Crystal	Space group	System	Method	Remark	VBM depth below vacuum [eV]	measured
(110)-oriented BeZnO₂ surface	#122	slab thickness = 6.1 Å	HSE06@PBE	-	7.66	-
(110)-oriented rutile titania surface	#136	slab thickness = 13.0 Å	PBE	-	7.38	ionisation energy = 7.67 eV (single crystal, (110) face, UPS work function plus XPS valence-band edge)
potassium iodide (KI)	-	(001) film, ~11 Å thick, outermost K replaced by Rb	HSE06@PBE	-	6.17	-
(001)-oriented orthorhombic calcium titanium oxide surface	-	slab thickness = 10.7 Å	PBE	-	6.13	-
(112̄0)-oriented CdHgS₂ surface	#160	slab thickness = 4.1 Å	PBEsol	-	5.73	-
Ga5PAs2Sb2	R3m	(11-20) surface, 6.2 Å film	PBEsol	-	4.92	-
3R-molybdenum(IV) sulfide	-	sheet, N = 4 layers	LDA	doubtful	5.26	MoS2 (2H monolayer, P63/mmc): ionisation energy = 6.02 eV (monolayer, UPS)
BiSbTe₃	#160	sheet, N = 2 layers	r²SCAN+D4	doubtful	4.96	-
In₂GaSe₃	-	sheet	r²SCAN	-	5.94	-
(112̄0)-oriented AlBN₂ surface	#156	slab thickness = 8.6 Å	PBEsol	-	5.17	-
LISe (LiInSe₂)	#33	(010) surface, slab thickness = 12.6 Å	HSE06@PBE	-	6.63	-
zinc-blende GaN	F-43m	(110) surface, 9.5 Å film	PBEsol	-	5.83	GaN (P63mc): ionisation energy = 7.5 eV (p-type; sum of electron affinity and band gap)
rhombohedral Sb	R-3m	(0001) surface, 3.7 Å film	PBE	-	5.09	-
KLaTi2O6	I-42m	(100) surface, 8.2 Å film	PBEsol	-	6.14	-
MgZnCl₄	#12	sheet, N = 2 layers	PBEsol+D3	-	8.06	-
zinc-blende GaSb	F-43m	(110) surface, 13.0 Å film	r²SCAN	-	4.67	ionisation energy = 4.76 eV (single crystal, (110) face, photoelectric threshold)
InGaAlAs3	-	(010) film, about 10 Å thick ({100} on the underlying tetragonal axes), with P for the outermost As	HSE06@PBE	-	5.48	-
GaSb₃Se₂Te₄	-	sheet	PBEsol	doubtful	4.86	-
ZrSnS₄	#10	sheet, 1L nanosheet	LDA	-	6.64	-
tungsten disulphide (WS₂)	#194	sheet, 1L nanosheet	PBE+SOC	-	5.47	WS2 (R3m): ionisation energy = 5.74 eV (film, 1 layer)
BiInBr₆	-	sheet, biaxial strain ε∥ = +2.4%	PBE+D3	-	7.18	-
cadmium silicon diarsenide (CdSiAs₂)	#160	(112̄0) surface, slab thickness = 4.1 Å	PBE+D3(BJ)	-	5.29	-
(001)-oriented MgSn₂O₅ surface	#63	slab thickness = 15.3 Å	HSE06@PBE	-	7.88	-
(110)-oriented CsCl-type caesium iodide surface	#221	slab thickness = 9.9 Å	HSE06@PBE	-	5.57	CsI (Pm-3m): ionisation energy = 6.4 eV (photoemission threshold)